DFT results

- WMo<sub>5</sub> (#65): r²SCAN volume 15.7 Å3/atom
- Ba2LaNbO6 (I4/m): r²SCAN volume 16.2 Å3/atom; vs measured: Ba2LaNbO6 (C2/m): volume 16.10 Å³/atom (diffraction)
- YPdP (P21/m): r²SCAN volume 17.9 Å3/atom
- Rb<sub>3</sub>Ca<sub>2</sub>PaO<sub>6</sub> (#12): r²SCAN volume 17.4 Å3/atom
- CeSb (cerium monoantimonide) (#123): r²SCAN+rVV10 volume 28.8 Å3/atom
- Ca3Ga2Ge4 (C2/m): r²SCAN volume 22.2 Å3/atom
- Y<sub>4</sub>Mg<sub>5</sub>Co<sub>2</sub> (#10): r²SCAN volume 24.7 Å3/atom
- C<sub>14</sub>H<sub>14</sub>N<sub>4</sub> (#2): r²SCAN+rVV10 volume 9.0 Å3/atom; vs measured: volume 9.45 Å³/atom (110 K, diffraction)
- Ag<sub>3</sub>PuF<sub>8</sub> (#12): r²SCAN+U volume 14.4 Å3/atom
- Tl3Y3PaS8 (R-3m): r²SCAN+rVV10 volume 27.7 Å3/atom
- CdMn<sub>5</sub>Br<sub>12</sub> (#12): r²SCAN+U+rVV10 volume 27.2 Å3/atom
- PrCoIn<sub>5</sub> (#123): r²SCAN volume 22.9 Å3/atom
- C8H12N2O3 (P21): r²SCAN+rVV10 volume 7.5 Å3/atom
- CdO (cadmium(II) oxide) (#87): r²SCAN volume 19.3 Å3/atom; vs measured: CdO (Fm-3m): volume 12.94 Å³/atom (diffraction)
- CaScCr<sub>2</sub>O<sub>8</sub> (#119): r²SCAN+U volume 12.4 Å3/atom
- Al<sub>2</sub>SnS<sub>4</sub> (#66): r²SCAN volume 22.7 Å3/atom
- CsCdP<sub>3</sub>O<sub>9</sub> (#62): r²SCAN volume 16.4 Å3/atom; vs measured: volume 16.21 Å³/atom (diffraction)
- La<sub>4</sub>BiSe<sub>3</sub> (#47): r²SCAN+rVV10 volume 30.2 Å3/atom
- Y<sub>6</sub>BiAs<sub>2</sub>P<sub>3</sub> (#12): r²SCAN volume 24.9 Å3/atom
- GaBrF (P-1): r²SCAN+rVV10 volume 21.3 Å3/atom
- Rb<sub>3</sub>Dy<sub>3</sub>ZrS<sub>8</sub> (#166): r²SCAN+rVV10 volume 27.8 Å3/atom
- CuSeO<sub>3</sub> (copper(II) selenite) (#12): r²SCAN+rVV10 volume 13.4 Å3/atom; vs measured: CuSeO3 (P-1): volume 13.20 Å³/atom (diffraction)
- TiFeGe (Amm2): r²SCAN volume 14.1 Å3/atom
- RbPdThS<sub>3</sub> (#11): r²SCAN+rVV10 volume 27.6 Å3/atom
- PmMnO3 (Pnma): r²SCAN+U volume 11.9 Å3/atom
- Ba<sub>2</sub>AgAu<sub>4</sub>Si<sub>3</sub> (#115): r²SCAN volume 22.0 Å3/atom
- Ti4ZnGeC2 (P-6m2): r²SCAN volume 13.5 Å3/atom
- Fe<sub>4</sub>Zn (#69): r²SCAN volume 12.1 Å3/atom
- Sc3Co5B2 (P4/mbm): r²SCAN volume 11.8 Å3/atom
- Cu<sub>2</sub>HgI<sub>3</sub>Br (#8): r²SCAN+rVV10 volume 31.1 Å3/atom
- TiNiRuRh (#47): r²SCAN volume 13.1 Å3/atom
- CaAcReO<sub>6</sub> (#149): r²SCAN volume 15.3 Å3/atom